Simulation summary

B3LYP run on Pt2B in P63/mmc, hexagonal finished: ΔHf = -0.20 eV atom⁻¹
DFT-PBE run on Ho-211 (BaHo2CuO5) finished: ΔHf = -2.71 eV atom⁻¹
HSE06+D3 run on K3B6O10Cl in R3m, rhombohedral finished: ΔHf = -2.53 eV atom⁻¹
B3LYP run on Zr2InC MAX phase in P63/mmc, hexagonal finished: ΔHf = -0.79 eV atom⁻¹
r2SCAN0 run on ZrB12 in Fm-3m, cubic finished: ΔHf = -0.22 eV atom⁻¹
SCAN run on Zr2SnC MAX phase finished: ΔHf = -0.91 eV atom⁻¹
DFT-PBEsol run on PtHg2 in P4/mmm, tetragonal finished: ΔHf = -0.11 eV atom⁻¹ [expt.: formation enthalpy = -44.4 kJ/mol (quoted)]
r2SCAN0 run on antimonselite (Sb2Se3) finished: ΔHf = -0.28 eV atom⁻¹ [expt.: formation enthalpy = -127.6 kJ/mol (orthorhombic, 298 K)]
optB88-vdW run on monticellite (CaMgSiO4) in Pnma, orthorhombic finished: ΔHf = -3.22 eV atom⁻¹ [expt.: formation enthalpy = -540.6 kcal/mol, or -3.349 eV/atom (monticellite, 298 K)]
revPBE+D3 run on B6P in R-3m, rhombohedral finished: ΔHf = -0.30 eV atom⁻¹ [expt.: formation enthalpy = -129.7 kJ/mol (298 K, from white phosphorus; uncertainty up to 25 kcal/mol; assumed Debye temperature used, vapour equilibrium)]
DFT-PBEsol run on Na2SiO3 in Cmc21 finished: ΔHf = -2.39 eV atom⁻¹ [expt.: formation enthalpy = -1518.8 kJ/mol (298 K)]
optB88-vdW run on Ti2SnC MAX phase in P63/mmc, hexagonal finished: ΔHf = -0.77 eV atom⁻¹
r2SCAN-L run on CeRh3 in Pm-3m, cubic finished: ΔHf = -0.63 eV atom⁻¹
r2SCAN+D4 run on K3SmAs2S8 in C2/c finished: ΔHf = -1.08 eV atom⁻¹
SCAN run on Cs2AgBiBr6 double perovskite finished: ΔHf = -1.25 eV atom⁻¹
DFT (LDA) run on zincblende BeS in F-43m, cubic finished: ΔHf = -1.15 eV atom⁻¹ [expt.: formation enthalpy = -234.3 kJ/mol (298 K)]
HSEsol run on perovskite TbScO3 finished: ΔHf = -3.81 eV atom⁻¹
RPBE run on Cu2SnS3 in Cc, monoclinic finished: ΔHf = -0.28 eV atom⁻¹ [expt.: formation enthalpy = -264 kJ/mol, or -0.456 eV per atom (from its formation enthalpy from sulphides)]
DFT-r2SCAN run on VMoO5 in P4/n finished: ΔHf = -2.32 eV atom⁻¹
DFT-HSE06 run on YAg in Pm-3m finished: ΔHf = -0.32 eV atom⁻¹ [expt.: formation enthalpy = -53.6 kJ/mol]
PBE0 run on Ruddlesden-Popper Sr2TiO4 in I4/mmm, tetragonal finished: ΔHf = -3.19 eV atom⁻¹ [expt.: formation enthalpy = -2309.2 kJ/mol (298 K)]
rev-vdW-DF2 run on Ba4Ru3O10 in Cmce, orthorhombic finished: ΔHf = -2.12 eV atom⁻¹
PBE+D3 run on green phase BaTm2CuO5 finished: ΔHf = -2.82 eV atom⁻¹
OFR2 run on α-GaF3 finished: ΔHf = -2.60 eV atom⁻¹ [expt.: formation enthalpy = -1174.9 kJ/mol (298.15 K)]